[r2SCAN] BaCu2S2 (I41/amd), -1% biaxial strain in the (001) plane: volume per atom = 24.7 Å³/atom [experiment: unstrained BaCu2S2 (Pnma): volume 19.51 Å³/atom (diffraction)]
[PET-MAD-S 1.6 (machine-learned potential)] SrPd4Ag (F-43m) (remark: without LO-TO splitting): highest optical phonon frequency at Γ = 269 1/cm
[HSE06] Sn3SiGe3C3 (Cm): DOS within ~0.4 eV of E_F = 0.162 states/eV per atom
[LDA] ZrCoNiZn (F-43m): DOS within ~0.2 eV of E_F = 0.838 states/eV per atom, mean carrier speed at the Fermi energy = 3.173 10⁵ m/s